Simulation summary

Task: estimate the r2SCAN+rVV10 result for trigonal NbMo2Se2Te4 (No. 156) ((0001) in-plane biaxial strain of -3%).
Answer: lattice constant a 3.408 Å, lattice constant c 21.48 Å, density 7.326 g/cm³, average nearest-neighbor distance ⟨d_NN⟩ 2.662 Å, shortest bond length from Se to its first coordination sphere 2.587 Å and maximum distance from Se to its first-shell neighbors 2.589 Å

As measured, CdO (rock salt, Fm-3m) has a density of 8.2386 g/cm³ (300 K, X-ray density).
Q: What does r2SCAN give for CdO (Pm-3n)?
A: The lattice constant a is 6.216 Å, the density is 5.327 g/cm³ and the average nearest-neighbor distance ⟨d_NN⟩ is 2.198 Å.

Task: estimate the r2SCAN result for Cd2OSe (P3m1) (at 1 GPa).
Answer: lattice constant a 3.904 Å, lattice constant c 6.543 Å, density 6.148 g/cm³ and average nearest-neighbor distance ⟨d_NN⟩ 2.303 Å

Q: What does r2SCAN give for Y3ScIr4 (P4/mmm)?
A: The lattice constant a is 3.297 Å, the lattice constant c is 14.00 Å, the density is 11.79 g/cm³ and the average nearest-neighbor distance ⟨d_NN⟩ is 2.890 Å.

Q: What does PBEsol give for monoclinic ZnInGa3 (No. 8)?
A: The lattice constant a is 5.766 Å, the length of lattice vector b is 5.769 Å, the lattice constant c is 6.413 Å, the density is 6.768 g/cm³, the average nearest-neighbor distance ⟨d_NN⟩ is 2.636 Å and the conventional unit-cell parameter β is 116.4 °.

Q: What does r2SCAN give for rhombohedral YGaH6 (No. 166) ((0001) in-plane biaxial strain of +1%)?
A: The lattice constant a is 4.333 Å, the lattice constant c is 12.81 Å, the density is 3.939 g/cm³, the average nearest-neighbor distance ⟨d_NN⟩ is 1.802 Å, the shortest bond length from Ga to its first coordination sphere is 1.714 Å and the maximum distance from Ga to its first-shell neighbors is 1.714 Å.

Q: What does r2SCAN give for tetragonal TiNb3C2N2 (No. 139)?
A: The lattice constant a is 4.410 Å, the lattice constant c is 8.814 Å, the density is 7.336 g/cm³ and the average nearest-neighbor distance ⟨d_NN⟩ is 2.184 Å.

Task: estimate the r2SCAN result for Zr2Co2NiPd (C2/m).
Answer: lattice constant a 8.456 Å, length of lattice vector b 4.947 Å, lattice constant c 4.982 Å, density 8.928 g/cm³, average nearest-neighbor distance ⟨d_NN⟩ 2.591 Å and conventional unit-cell parameter β 123.8 °

In experiments on HgTe (cubic, F-43m), the density is 8120 kg/m³, or 8.12 g/cm³.
Q: What does r2SCAN give for HgTe (P3221)?
A: The lattice constant a is 4.675 Å, the lattice constant c is 10.39 Å, the density is 8.316 g/cm³ and the average nearest-neighbor distance ⟨d_NN⟩ is 2.716 Å.

Task: estimate the r2SCAN result for trigonal RaSr2Se3 (No. 164) ((11-20) in-plane biaxial strain of +2%).
Answer: lattice constant a 4.616 Å, lattice constant c 11.47 Å, density 5.094 g/cm³, average nearest-neighbor distance ⟨d_NN⟩ 3.213 Å, shortest bond length from Se to its first coordination sphere 3.180 Å and maximum distance from Se to its first-shell neighbors 3.411 Å

Experiment gives unstrained ScN (Fm-3m) a = 4.44 Å (diffraction). Experiment gives unstrained ScN (cubic, Fm-3m) a density of 4.21 g/cm³ (theoretical density).
Task: estimate the HSE06 result for rock-salt ScN (No. 225) (+1.5% strain applied along the [111] axis).
Answer: lattice constant a 4.504 Å, density 4.286 g/cm³, average nearest-neighbor distance ⟨d_NN⟩ 2.252 Å, shortest bond length from N to its first coordination sphere 2.252 Å, maximum distance from N to its first-shell neighbors 2.252 Å and average strain perpendicular to the loading direction -0.229 %

Q: What does r2SCAN give for triclinic Ga4Te3Se3 (No. 1)?
A: The lattice constant a is 7.020 Å, the length of lattice vector b is 7.044 Å, the lattice constant c is 7.056 Å, the density is 5.155 g/cm³, the average nearest-neighbor distance ⟨d_NN⟩ is 2.455 Å and the shortest bond length from Ga to its first coordination sphere is 2.347 Å.

Task: estimate the r2SCAN result for rhombohedral Mg3Sb2O8 (No. 166).
Answer: lattice constant a 6.138 Å, lattice constant c 14.26 Å, density 4.758 g/cm³, average nearest-neighbor distance ⟨d_NN⟩ 1.931 Å and average distance between Sb and its 4 nearest neighbours 1.886 Å

Q: What does r2SCAN give for tetragonal CoRu3 (No. 123)?
A: The lattice constant a is 2.627 Å, the lattice constant c is 7.369 Å, the density is 11.82 g/cm³, the average nearest-neighbor distance ⟨d_NN⟩ is 2.580 Å and the average distance between Ru and its 12 nearest neighbours is 2.632 Å.

Experiment gives Sc2Si2O7 (Fd-3m) at ambient pressure a = 9.287 Å (powder, X-ray diffraction). Experiment gives Sc2Si2O7 (pyrochlore, Fd-3m) at ambient pressure a density of 4.28 g/cm³.
Q: What does HSE06 give for pyrochlore Sc2Si2O7 (Fd-3m) (at 2 GPa)?
A: The lattice constant a is 9.247 Å, the density is 4.336 g/cm³, the average nearest-neighbor distance ⟨d_NN⟩ is 1.835 Å, the shortest bond length from Sc to its first coordination sphere is 2.002 Å, the maximum distance from Sc to its first-shell neighbors is 2.002 Å and the dilatation ΔV/V is -0.726 %.

Task: estimate the r2SCAN result for Cs2BaCd2Se4 (C2/m).
Answer: lattice constant a 17.44 Å, length of lattice vector b 4.536 Å, lattice constant c 8.698 Å, density 4.862 g/cm³, average nearest-neighbor distance ⟨d_NN⟩ 2.946 Å and conventional unit-cell parameter β 110.4 °